DFT results

C3GeSi6 (space group No. 160) | HISS | near-Fermi-level density of states (DOS, window half-width ≈ 0.2 eV): 0.105 states/eV per atom
L12 NbRu3 (space group Pm-3m), +2% uniaxial strain along [001], other dimensions held | DFT-LDA | near-Fermi-level density of states (DOS, window half-width ≈ 0.2 eV): 1.080 states/eV per atom | Fermi-surface average of vF: 4.924 10⁵ m/s | strain energy: 7.439 meV/atom | uniaxial normal stress (compression negative): 8.336 GPa
Pb2Fe2OS2F2 (space group No. 139) | r2SCAN meta-GGA (remark: doubtful: the run may have ended in a false, metastable or unconverged electronic or spin state) | near-Fermi-level density of states (DOS, window half-width ≈ 0.2 eV): 0.229 states/eV per atom | near-EF spin polarization: -99.87 %
LaNb2Ru3 (space group No. 123), +0.8% (100) biaxial strain | r2SCAN meta-GGA | near-Fermi-level density of states (DOS, window half-width ≈ 0.2 eV): 0.615 states/eV per atom | strain energy: 2.425 meV/atom | ⟨σ∥⟩ (tension positive): 2.688 GPa
iron monoboride (space group No. 63), +2.25% shear, axes [100] and [001] | DFT-LDA | near-Fermi-level density of states (DOS, window half-width ≈ 0.2 eV): 0.815 states/eV per atom | Fermi-surface average of vF: 2.710 10⁵ m/s | near-EF spin polarization: -46.49 % | largest atomic spin magnetic moment: 1.396 μB | strain energy: 2.855 meV/atom | τ_shear: 5.343 GPa; vs expt.: unstrained FeB (Pnma): ordered moment = 1.1 μB (for Fe, 4 K, magnetisation)
BaSrSi4 (space group No. 71) | DFT-LDA | near-Fermi-level density of states (DOS, window half-width ≈ 0.2 eV): 0.506 states/eV per atom
HfTiC2 (space group No. 59) | r2SCAN meta-GGA | near-Fermi-level density of states (DOS, window half-width ≈ 0.2 eV): 0.128 states/eV per atom
Hf3TaAl2C2 (space group No. 156) | DFT (PBEsol) | near-Fermi-level density of states (DOS, window half-width ≈ 0.2 eV): 0.332 states/eV per atom | Voigt–Reuss–Hill shear modulus: 116.7 GPa | Young's modulus E in the Hill approximation: 281.2 GPa | C11: 317.8 GPa | C12: 73.89 GPa | C13: 92.96 GPa
NbMoSi2 (space group No. 156), fixed NbMoAs2 cell | HSE06 hybrid DFT | near-Fermi-level density of states (DOS, window half-width ≈ 0.2 eV): 0.357 states/eV per atom
La2PtZn (space group No. 38) | DFT (PBEsol) | near-Fermi-level density of states (DOS, window half-width ≈ 0.2 eV): 0.965 states/eV per atom | Fermi-surface average of vF: 2.626 10⁵ m/s | Voigt–Reuss–Hill shear modulus: 14.75 GPa | Young's modulus E in the Hill approximation: 40.95 GPa | isotropically averaged Drude plasma energy: 2.987 eV | orientationally averaged ρλ figure of merit: 18.18 10⁻¹⁶ Ω m²
Nb2VMo (space group No. 225) | AM05 | near-Fermi-level density of states (DOS, window half-width ≈ 0.2 eV): 1.216 states/eV per atom | Fermi-surface average of vF: 5.077 10⁵ m/s
RbAs (space group No. 63) | HSE03 | near-Fermi-level density of states (DOS, window half-width ≈ 0.2 eV): 0.428 states/eV per atom | Fermi-surface average of vF: 4.152 10⁵ m/s
BaGa3In (space group No. 107) | r2SCAN meta-GGA | near-Fermi-level density of states (DOS, window half-width ≈ 0.2 eV): 0.320 states/eV per atom
Cs2NaCdF6 (space group Fm-3m), at 4 GPa | DFT (PBEsol) (remark: doubtful: the average over energy may be far from the value at the Fermi level itself, and can even change the other way) | near-Fermi-level density of states (DOS, window half-width ≈ 0.2 eV): 0.833 states/eV per atom
MgTi (space group No. 67) | DFT-LDA | near-Fermi-level density of states (DOS, window half-width ≈ 0.2 eV): 0.574 states/eV per atom | Fermi-surface average of vF: 3.202 10⁵ m/s
CuO2 (space group Immm) | r2SCAN meta-GGA | near-Fermi-level density of states (DOS, window half-width ≈ 0.2 eV): 0.384 states/eV per atom | near-EF spin polarization: -94.23 % | largest atomic spin magnetic moment: 0.448 μB